{"compound": "Mg3HfTi2N6", "space_group": "C2/m", "method": "HSE06 + spin-orbit coupling", "Seebeck coefficient S of the undoped material at 900 K [μV/K]": -204}
{"compound": "defect chalcopyrite Ga₂CdS₄", "space_group": "No. 82", "method": "DFT (r2SCAN)", "remark": "without LO-TO splitting", "ω_max(Γ) [cm-1]": 363, "experiment": "highest zone-centre phonon = 363 cm⁻¹ (single crystal, room-temperature Raman)"}
{"compound": "ZnHgTe₂", "space_group": "No. 115", "method": "r2SCAN+rVV10 and r2SCAN", "remark": "signs depend on the cell's orientation", "e15 [C/m²]": -0.15, "e31 [C/m²]": -0.06}
{"compound": "GaInAg₂Te₄", "space_group": "No. 121", "method": "r2SCAN + spin-orbit coupling", "remark": "The undoped crystal's own electrons and holes change the coefficient by 10 μV/K or more up to 10¹⁸ per cm³ at 300 K, up to 10¹⁹ at 600 K and up to 10²⁰ at 900 K, and the second set's often at heavier doping and lower temperature too. Those values, of which some even have their sign reversed, hang on the gap, and on giving electrons and holes the same relaxation time. r2SCAN usually makes a gap too narrow. HSE06 gives these bands a gap of 0.43 eV", "σ_a/τ (undoped, 300 K) [×10¹⁸ per Ω m s]": 0.19, "σ_a/τ (undoped, 600 K) [×10¹⁸ per Ω m s]": 0.83, "σ_a/τ (undoped, 900 K) [×10¹⁸ per Ω m s]": 2.2, "undoped electrical conductivity over relaxation time along the c axis at 300 K [×10¹⁸ per Ω m s]": 0.11, "undoped electrical conductivity over relaxation time along the c axis at 600 K [×10¹⁸ per Ω m s]": 0.60, "undoped electrical conductivity over relaxation time along the c axis at 900 K [×10¹⁸ per Ω m s]": 1.7}